First-principles data

We ran DFT-r2SCAN on a neutral P vacancy defect in BaMnRhP2 (I-4m2) (25-atom cell, from the pure elements) (remark: doubtful: it includes the strain energy of another functional's geometry) and found that its defect formation energy is 1.84 eV.

We ran DFT-HSE06 on ZrTiN(001) (C2/m) (4.9 Å film) and found that its workfunction is 3.84 eV.

We ran DFT-r2SCAN on Ti4AgAl5(110) (P4/mmm) (4.0 Å film) and found that its workfunction is 3.93 eV.

When an Al substitutional on Cd in CdZnO2 (Cmmm) (1 in 8) is calculated with DFT-r2SCAN, the lattice constant a is 7.869 Å, the b lattice parameter is 8.501 Å, the c is 3.383 Å, the average nearest-neighbor distance at the 4-coordinate dopant site is 1.805 Å and the atomic volume change ΔΩ/Ω0 is -2.720 %.

When Fe2Se3 (R-3c) is calculated with DFT-HSE06 (remark: doubtful), the calculated Eg is 0.36 eV.

We ran DFT-HSE06 on beta-RbCrCl3(110) (12.0 Å film) (remark: not the ground state) and found that its largest single-site spin moment (m_max) is 3.607 μB.

When Br substituting for Zn (site 1 of 2) in beta-ZnP2 (P21/c) (1 in 16) is calculated with DFT-PBEsol (remark: doubtful), the net spin magnetic moment per cell is 0.351 μB and the largest single-site spin moment (m_max) is 0.048 μB.

When a Pd substitutional on Pt (next to 2 Ga, 8 Pt and 2 Y) in YPt6Ga (P4/mmm) (1 in 24) is calculated with PET-OMat-S (machine-learned potential), the substitution energy is 0.03 eV.

We ran DFT-HSE06 on neutral Se on the Ag site in Y4AgSeS2 (P2/m) (32-atom cell, from the pure elements) (remark: doubtful: it includes the strain energy of another functional's geometry) and found that its defect formation energy is -4.01 eV.

When neutral C on the N site in C3N (Cmmm) (32-atom cell, C-rich) is calculated with DFT (LDA) (remark: doubtful: it includes the strain energy of another functional's geometry), the defect formation energy is 4.35 eV.

When an O substitutional on F (site 1 of 2) in AgBF4 (Cmcm) (1 in 24) is calculated with DFT-r2SCAN, the net spin magnetic moment per cell is 1 μB and the largest single-site spin moment (m_max) is 0.342 μB.

When a (110)-oriented film of Nb8Mo (about 14 Å thick, with Ta for the outermost Nb) is calculated with DFT-r2SCAN, the workfunction is 4.86 eV.

We ran rVV10 on a neutral Ga-on-Al antisite in GaAlSeS (P-3m1) (32-atom cell, from the pure elements) and found that its defect formation energy is 0.32 eV.

When neutral C on the N site (site 1 of 4) in Zr3Nb2CN4 (Cm) (30-atom cell, from the pure elements) is calculated with DFT-r2SCAN, the defect formation energy is 1.19 eV.

We ran DFT-HSE06 on YbPdZn(001) (Pnma) (15.6 Å film) and found that its calculated Eg is 0.00 eV.

When YPO4 (I41/amd) is measured, the volume is 11.94 Å³/atom (diffraction). We ran DFT-HSE06 on YPO4 (P6222) and found that its cell volume per atom is 20.3 Å^3/atom.